According to LDA, Al2InC in R-3m has a computed E_gap of 0.00 eV.
According to HSE06, Ir8Te5S7 in P1 ((001) in-plane biaxial strain of -2.4%) has a computed E_gap of 0.57 eV.
At the rev-vdW-DF2 level, VWTa2O8 in P3m1 shows a computed E_gap of 0.00 eV.
At the EV93 level, V4W in R-3m shows a computed E_gap of 0.00 eV.
According to OFR2, Ag8SiGe3S12 in P1 has a computed E_gap of 1.09 eV.
According to DD-PBE0, MgCd3Se4 in R3m has a computed E_gap of 1.94 eV.
According to HISS, Cd4MgSTe4 in R3m has a computed E_gap of 1.59 eV.
At the r²SCAN+rVV10 level, SnPSe in Pnna (-3% biaxial strain in the (001) plane) shows a computed E_gap of 1.68 eV.
According to OFR2, ZrVCN in P4mm (using the TiZrCN cell parameters) has a computed E_gap of 0.00 eV.
At the r²SCAN level, LuGaO3 in R3m (using the GaInO3 cell parameters) shows a computed E_gap of 2.18 eV.
According to r²SCAN0, GeBrF3 in Cmc2_1 (pressure: 3 GPa) has a computed E_gap of 6.24 eV.
According to HSE06, Ti2Ni4CdGa in P4/mmm has a computed E_gap of 0.00 eV.
At the HSE03 level, Al2Ag5 in I4/mmm (pressure: 2.5 GPa) shows a computed E_gap of 0.00 eV.
At the LAK level, PbSe2 in Pnma shows a computed E_gap of 0.45 eV.
According to DSH, dry ice (CO2) has a computed E_gap of 12.32 eV.
At the HISS level, AlCu8 in I4/mmm shows a computed E_gap of 0.00 eV.
According to r²SCAN, Al5Mn in P-62m has a computed E_gap of 0.00 eV.
At the OFR2 level, Ir4Fe3Si in I4/mmm shows a computed E_gap of 0.00 eV.
At the GW (G0W0 from r²SCAN) level, TaLiS3 in Pnma shows a computed E_gap of 1.32 eV.
According to r²SCAN, Ir2Ge3 in C2/c (on the lattice of Co2Ge3) has a computed E_gap of 0.00 eV.
According to r²SCAN0, BiMgRbCl6 in P312 (pressure: 3 GPa) has a computed E_gap of 5.94 eV.
According to HSE06+D3(BJ), Ge2S3Se in Pm (using the Hf2S3Se cell parameters) has a computed E_gap of 1.09 eV.
Experimentally, MoSSe (P3m1) has an optical gap of 1.68 eV (film, 1 layer, photoluminescence). At the optB88-vdW level, 3R-MoSSe shows a computed E_gap of 0.85 eV.
At the HSE06 level, In2NaBr3 in Immm shows a computed E_gap of 2.32 eV.
At the r²SCAN+D3(BJ) level, Bi4ZnMgSe8 in R3m (using the MgZnIn4Se8 cell parameters) shows a computed E_gap of 0.40 eV.
According to SCAN, GaAlN2 in P3m1 (-1.2% uniaxial strain parallel to [0001]) has a computed E_gap of 3.44 eV.
At the PBEsol level, Ba2IrRhAs2F2 in P-4m2 shows a computed E_gap of 0.00 eV.
At the LDA level, Mo2Zr3HfGe4 in Amm2 shows a computed E_gap of 0.00 eV.
At the PBEsol level, WY6Se12 in R-3 shows a computed E_gap of 0.20 eV.
At the HSE06 level, V2AgScO7 in C2 shows a computed E_gap of 3.49 eV.
According to PBEsol+D3, Cs3SO4F in P-43m has a computed E_gap of 4.72 eV.
At the PBE0@PBE level, YCaNa3Se4 in P-43m shows a computed E_gap of 4.19 eV.